Formula	Symmetry	System	Method	Remark	Computed least direct gap [eV]	measured
Ca2ZnSi2O7	P-421m	-	B3LYP	-	6.55	-
chalcopyrite zinc germanium diarsenide	-	-	HSE06	-	0.98	band gap 1.15 eV (chalcopyrite, 300 K)
Cs2Ag2TiS4	P42/mcm	-	LDA	-	1.81	-
Co3Al2Si3O12	Ia-3d	-	r2SCAN0	-	6.76	-
ZnSe (zinc monoselenide)	-	geometry optimized with r2SCAN	G₀W₀@r2SCAN, plus r2SCAN's shift by spin-orbit coupling	-	2.64	band gap 2.82 eV
KCu3S2	C2/m, No. 12	geometry optimized with r2SCAN	DD-r2SCANH with spin-orbit coupling	-	1.77	band gap 1.46 eV (powder, UV-vis absorption)
Rb2CO3 (dirubidium carbonate)	P2_1/c, No. 14	-	PBE0	-	5.73	-
galaxite (manganese(II) aluminate)	-	-	r2SCANh	-	4.31	-
Na2ZnGe2Se6	I4/mcm, No. 140	-	optB86b-vdW	-	1.25	-
YVO4 (yttrium vanadate)	I4_1/amd, No. 141	-	HSE06	-	4.59	band gap 3.8 eV (zircon, single crystal, optical absorption and reflectance)
marcasite-type osmium diphosphide	Pnnm, No. 58	-	BLYP	-	0.85	-
RbH2PO4 (rubidium dihydrogen orthophosphate)	I-42d, No. 122	-	optB86b-vdW	-	5.63	-
scheelite strontium tungsten oxide	I4_1/a, No. 88	-	rev-vdW-DF2	-	4.39	-
Dy3Ga5O12	Ia-3d	-	HSE06+D3	4f levels left out	5.45	-
rock-salt strontium monosulfide	-	-	revTPSS	-	3.03	smallest direct gap 4.83 eV (NaCl type, single crystal, 2 K, direct gap at X point)
NaBaP3O9	P2_12_12_1, No. 19	geometry optimized with r2SCAN	DD-r2SCANH with spin-orbit coupling	-	10.08	-
Na2Ti6O13 (disodium hexatitanate)	C2/m, No. 12	geometry optimized with r2SCAN	CAM-B3LYP	-	7.78	band gap 3.5 eV (powder)
phenacite-type dilithium tungstate	-	-	LDA	-	5.13	-
CsSnI3 (caesium tin iodide)	Pnma, No. 62	r2SCAN+rVV10 optimized structure	an optimally tuned hybrid with spin-orbit coupling	it relaxed far from the starting structure	1.14	-
neodymium ferrite perovskite	-	structure optimized with r2SCAN+U	PBE0	4f levels left out	4.40	optical gap 2.06 eV (orthorhombic)
BaMnO3 (barium manganese trioxide)	P6_3mc, No. 186	-	r²SCAN	-	2.81	-
rock-salt VN	Fm-3m	-	r2SCAN0	-	2.69	-
Ba6Al4(B6O13)(B6O14)(BO3)2	P-1, No. 2	geometry optimized with r2SCAN	PBE0	-	7.04	-
chalcopyrite silver gallium disulfide	I-42d, No. 122	geometry optimized with r2SCAN	DD-r2SCANH with spin-orbit coupling	-	2.61	band gap 2.75 eV (chalcopyrite)
yttrium aluminum garnet (Y3Al5O12)	-	geometry optimized with r2SCAN	G₀W₀@r2SCAN, plus r2SCAN's shift by spin-orbit coupling	-	7.41	band gap 8.0 eV
olivine-type Cd2GeO4	Pnma	on the r2SCAN structure	G₀W₀@r2SCAN	-	3.25	-
calcite-type gallium orthoborate	-	-	PBE0	-	7.01	-
Cu3PS4 (copper(I) tetrathiophosphate)	Pmn2_1, No. 31	geometry optimized with r2SCAN	HISS	-	2.90	-
gaspéite (nickelous carbonate)	-	-	rev-vdW-DF2	-	1.58	-
K2PdSe10	Pbam, No. 55	-	r2SCAN-L	-	0.95	-
α-caesium chloride	Pm-3m, No. 221	r2SCAN+rVV10 optimized structure	an optimally tuned hybrid with spin-orbit coupling	-	8.58	band gap 8.2 eV
Li2PbGeS4	I-42m, No. 121	-	MS2	-	2.58	-